Compound, Space group, experiment, Functional, Remark, net spin moment [μ_B/atom]
Au2MnSn, Fm-3m, -, DFT (PBE), -, 1.04
MnSc2Se4, Cmmm, "MnSc2Se4 (Fd-3m): saturation moment per atom = 0.6786 μB (single crystal, in a saturating field, 0.5 K, pulsed-field magnetization to 23 T)", r2SCAN+rVV10, the magnetic order is undecided, 0.00
Ti3Sb, P63/mmc, -, DFT (PBE), -, 0.00
Mg3MnN, Pm-3m, -, r2SCAN meta-GGA, -, 0.82
Rb8(O2)Br6, I4/mmm, -, r2SCAN+rVV10, -, 0.00
Ti2BS, P6_3/mmc, -, DFT (PBE), -, 0.00
CsCr3Se3S2, P2_1/m, -, DFT (PBE), -, 0.00
LiZn2InTe4, I-42m, -, r2SCAN meta-GGA, -, 0.00